First-principles data

AM05 predicts that Tl4Ta2S11 (space group P-1) has a volume per atom of 27.0 Å^3/atom. As measured, Tl4Ta2S11 (P-1) has a volume of 25.74 Å³/atom (diffraction). optB88-vdW gives Mn2Al3Si3O11(OH)3 (space group P21/m) a unit cell dimension a of 8.691 angstrom, a unit cell dimension b of 5.784 angstrom, a cell parameter along the c axis of 9.726 angstrom and an angle between the a and c axes of 109.10 deg. revPBE predicts that delafossite AgInO2 (space group R-3m) has a calculated VBM–CBM gap of 0.21 eV. Experimentally, AgInO2 (R-3m) has a band gap of 1.9 eV (α, delafossite). DFT (LDA) predicts that B1 MgS has an isotropic shear modulus of 58.4 GPa, an orientation-averaged Young's modulus of 142 GPa, a ν_iso of 0.216, a C11 of 164 GPa, a C12 of 43.0 GPa and a C13 of 43.0 GPa.